Computed values

NaH3Se2O6 (sodium trihydrogen selenite) (space group No. 14) / vdW-DF-cx / calculated band-gap energy 4.14 eV [measured: optical gap = 4.9 eV (single crystal, 298 K, approximate value, optical absorption edge)]
rutile tin dioxide (space group No. 136) / vdW-DF-cx / isotropic modulus of rigidity 86.9 GPa / E (polycrystalline average) 226 GPa / polycrystalline Poisson's ratio ν 0.301 / elastic stiffness constant C11 227 GPa / elastic stiffness constant C12 163 GPa / elastic stiffness constant C13 141 GPa [measured: shear modulus = 101.8 GPa (single crystal, average of measured elastic constants), Young's modulus = 230 GPa (typical, dense ceramic), Poisson's ratio = 0.29 (single crystal, Voigt-Reuss-Hill average of ultrasonic elastic constants), C11 = 261.7 GPa (cassiterite (rutile structure), 298 K), C12 = 177.2 GPa (single crystal), C13 = 155.5 GPa (single crystal)]
Fe4O5 (space group No. 63) / PBEsol / formation enthalpy -1.11 eV per atom
TmZn (space group No. 221) / revTPSS / lattice parameter a 3.463 Å [measured: a = 3.516 Å (CsCl type, 298 K)]
seligmannite PbCuAsS3, at the r2SCAN geometry / PBE0 / calculated min. direct gap 2.38 eV [measured: band gap = 1.31 eV (orthorhombic)]
β-gallium(II) sulfide (space group No. 194), after r2SCAN+rVV10 structural relaxation / PBE0 / calculated min. direct gap 3.43 eV [measured: smallest direct gap = 2.92 eV (modulated reflectance at room temperature)]
rutile-type manganese(II) fluoride / PBEsol / Mn spin moment 4.10 μB [measured: ordered moment = 5.04 μB (rutile, single crystal, for Mn, high-energy nonresonant magnetic x-ray diffraction)]
AuIn2 (space group No. 225) / revPBE+D3 / volume per atom 23.4 Å³/atom [measured: volume = 22.91 Å³/atom (diffraction)]
YGa (space group No. 63) / BEEF-vdW / lattice parameter a 4.357 Å / cell length b 10.939 Å / c-axis length 4.072 Å [measured: a = 4.302, b = 10.86, c = 4.073 Å (diffraction, on the paper's own axes)]
CsCeCdSe3 (space group No. 63) / r2SCANh (remark: in its own antiferromagnetic order) / total magnetic moment per atom 0.00 μ_B/atom
VMoO5 (vanadyl molybdate) (space group No. 85) / HSEsol / calculated band-gap energy 3.01 eV [measured: optical gap = 0.9 eV (direct allowed plot, lower of two edges, photoacoustic spectroscopy)]
ScSI (space group No. 59) / r²SCAN / calculated min. direct gap 2.12 eV
wulfenite (lead molybdate) (space group No. 88) / HSE06 / calculated band-gap energy 3.98 eV
Li2SiO3 (lithium metasilicate) (space group No. 36), at the r2SCAN geometry / an optimally tuned hybrid / calculated min. direct gap 9.66 eV
C15 MgCu2 / optB86b-vdW / volume per atom 14.3 Å³/atom [measured: volume = 14.42 Å³/atom (diffraction)]
gamma-CuBr (space group F-43m), on the r2SCAN structure / PBEsol (remark: on the structure from r²SCAN, of the electrons alone, at long wavelengths) / refractive index 2.61 / birefringence 0.000 [measured: refractive index = 2.12 (printed as n_e)]
CaTe2O5 (space group No. 14) / r2SCAN+rVV10 / formation enthalpy -1.80 eV per atom
orthorhombic silver chromate, at the r2SCAN geometry / mBJ / calculated band-gap energy 1.47 eV [measured: band gap = 1.8 eV]
K2Sn2S5 (space group C2/c) / BLYP / lattice parameter a 11.586 Å / cell length b 8.230 Å / c-axis length 11.902 Å / lattice parameter β 107.94 deg
diopside (calcium magnesium metasilicate) (space group No. 15) / revPBE+D3 / volume per atom 11.0 Å³/atom [measured: volume = 10.98 Å³/atom (diffraction)]
PtPb (space group No. 194) / PBEsol / volume per atom 21.9 Å³/atom [measured: volume = 21.49 Å³/atom (diffraction)]
Zn2PN3 (space group Cmc21) / RPBE / volume per atom 11.0 Å³/atom
α-pentatantalum trisilicide / AM05 / lattice parameter a 6.493 Å / c-axis length 11.801 Å [measured: a = 6.516 Å (T2, tetragonal)]
filled skutterudite EuRu4Sb12 / revPBE+D3 / longitudinal elastic wave velocity 4.53 km/s / transverse elastic wave velocity 2.43 km/s / TD 281 K [measured: Debye temperature = 262 K (filled skutterudite, single crystal, calorimetric, fitted together with an Einstein mode)]
cubic lithium iodide / revPBE+D3 / calculated min. direct gap 4.85 eV [measured: band gap = 6.1 eV (NaCl structure)]
ErAu2 (space group No. 139) / vdW-DF-cx / formation enthalpy -0.92 eV per atom
rock-salt vanadium nitride / rVV10 / formation enthalpy -1.01 eV per atom [measured: formation enthalpy = -218 kJ/mol, or -1.13 eV/atom (face centred cubic)]
rock-salt YbS (space group Fm-3m) / SCAN / formation enthalpy -2.42 eV per atom [measured: formation enthalpy = -97.9 kcal/mol (298 K)]
Cr2(SO4)3 (space group R-3) / BLYP / calculated min. direct gap 1.85 eV
alpha-tin monoselenide (space group No. 62), after r2SCAN+rVV10 structural relaxation / G0W0@HSE06 / calculated min. direct gap 1.62 eV [measured: smallest direct gap = 1.07 eV (orthorhombic (GeS-type, Pnma), single crystal, 20 K, photoreflectance)]
MnIrSn (space group F-43m) / RPBE / volume per atom 19.9 Å³/atom [measured: volume = 19.69 Å³/atom (diffraction)]
RbBO2 (rubidium metaborate) (space group No. 167) / vdW-DF-cx / lattice parameter a 13.223 Å / c-axis length 7.604 Å [measured: a = 13.157, c = 7.743 Å (293 K)]